First-principles data

With DFT-PBEsol, we obtain for oldhamite (calcium sulfide) a computed min. direct gap of 3.128 eV. When it is measured, the smallest direct gap is 5.34 eV (NaCl type, single crystal, 2 K, direct gap at X point). With HSE06@PBE, we obtain for ZnO in P42/mnm (+1% biaxial strain in the (001) plane, other dimensions held) a computed min. direct gap of 2.417 eV. In the lab, unstrained ZnO (wurtzite, P63mc) shows a band gap of 3.37 eV (bulk). With HSE06@PBE, we obtain for 2H-WSe2 in P63/mmc (-1.6% biaxial strain in the (0001) plane) a computed min. direct gap of 2.323 eV. As measured, unstrained WSe2 (2H, P63/mmc) has a smallest direct gap of 1.78 eV (single crystal, 117 K, A exciton series limit, n = 2 to 5, thickness above 200 nm, exciton absorption series). With r²SCANh+D4, we obtain for ZnHg₂S₂Se in P3m1 (-3% uniaxial strain along [1-100]) (remark: doubtful: the step to a band edge, which was taken from another method's bands, may not hold here) a computed min. direct gap of 0.281 eV. With rev-vdW-DF2, we obtain for Ge₄S₂SeTe in Pm a computed min. direct gap of 0.683 eV. Calculations on Si9Ge3N16 in P1 with HSE06@PBE yield a computed min. direct gap of 5.329 eV. With DFT-PBEsol, we obtain for a 2D sheet of boron nitride a computed min. direct gap of 4.644 eV. Calculations on sodium bismuth titanate in P4mm with PW91 (remark: doubtful: it relaxed to a cell whose proportions differ from the given one's by over 8%) yield a computed min. direct gap of 2.297 eV. Experimentally, Na0.5Bi0.5TiO3 (alloy, R3c) has an optical gap of 3.03 eV (ceramic, direct-gap Tauc plot, UV-visible Tauc plot). With HSE06@PBE, we obtain for InGa2N3 in P63mc (-0.5% biaxial strain in the (0001) plane) a computed min. direct gap of 1.493 eV. Calculations on Zr3HfO8 in P4/mmm (at 6 GPa) with GW (G0W0@PBE) yield a computed min. direct gap of 4.901 eV. With HSE06@PBE, we obtain for La₃Cs₃Si₂Br₄ in Cc a computed min. direct gap of 1.200 eV. With DFT-PBEsol, we obtain for diopside (calcium magnesium metasilicate) in C2/c (+1% biaxial strain in the (001) plane) a computed min. direct gap of 5.109 eV. Calculations on Al₂InP₃ in Imm2 with HSE06@PBE yield a computed min. direct gap of 2.356 eV. With DFT-HSE06, we obtain for a 2D sheet of CdMgCl₄ (on the lattice of MgZnCl4) a computed min. direct gap of 5.936 eV. Calculations on Al₄PAs₃ in Amm2 with DFT-HSE06 yield a computed min. direct gap of 2.205 eV. Calculations on Zn₂CdS₃ in P3m1 (-3.6% uniaxial strain along [1-100]) with HSE06@PBE yield a computed min. direct gap of 2.314 eV. With PBE+D4, we obtain for MgCdSSe in P3m1 a computed min. direct gap of 1.204 eV. Calculations on VTa₃O₁₀ in Pm (-1.5% biaxial strain in the (100) plane) with r²SCANh yield a computed min. direct gap of 2.950 eV. With WC, we obtain for octalithium stannate in R-3 a computed min. direct gap of 4.082 eV. Calculations on HgCaGeSe₃ in P-6 with TASK yield a computed min. direct gap of 2.027 eV. With DFT-PBE, we obtain for AlInZn₃O₆ in R3m (+1% uniaxial strain along [0001]) a computed min. direct gap of 1.516 eV. With HSE06@PBE, we obtain for α-magnesium chloride in R-3m (+1% biaxial strain in the (0001) plane) a computed min. direct gap of 6.813 eV. Experiment gives unstrained MgCl2 (R-3m) a band gap of 7.5 eV (estimated from Cl K X-ray emission and absorption spectra). With PW91, we obtain for Al₂LuLaO₆ in Fm-3m a computed min. direct gap of 3.319 eV. With GW (G0W0@PBE), we obtain for Ge2CO2 in I-4m2 a computed min. direct gap of 2.830 eV. Calculations on a sheet of Bi2Sb2SeTe2S3 with RPBE yield a computed min. direct gap of 0.773 eV. Calculations on CaLiSb in P4/nmm with DFT-r2SCAN yield a computed min. direct gap of 1.198 eV. Calculations on α-lithium nitride (-1% biaxial strain in the (0001) plane) with GW (G0W0@PBE) yield a computed min. direct gap of 1.972 eV. Calculations on beta-quartz silica (-0.5% uniaxial strain along [0001]) with DFT-HSE06 yield a computed min. direct gap of 7.740 eV. Experiment gives unstrained SiO2 (P42/mnm) an optical gap of 8.75 eV (single crystal, 290 K, optical absorption threshold). Calculations on wurtzite GaP in P63mc with B3LYP yield a computed min. direct gap of 2.659 eV. In the lab, GaP (P63mc) shows a band gap of 2.19 eV (nanostructure, film, 10 K, photoluminescence excitation). Calculations on Ge₅SSe₂Te₂ in Cm with DFT-HSE06 yield a computed min. direct gap of 0.540 eV. Calculations on anatase titanium dioxide (-1.5% biaxial strain in the (001) plane) with r²SCAN0 yield a computed min. direct gap of 5.194 eV. Experiment gives unstrained TiO2 (anatase, I41/amd) a smallest direct gap of 3.98 eV (experiment quoted from earlier work). Calculations on cubic PbHfO3 in Pm-3m with DFT-HSE06 yield a computed min. direct gap of 3.530 eV. Experimentally, PbHfO3 (perovskite, Pbam) has a band gap of 3.4 eV (optical measurement).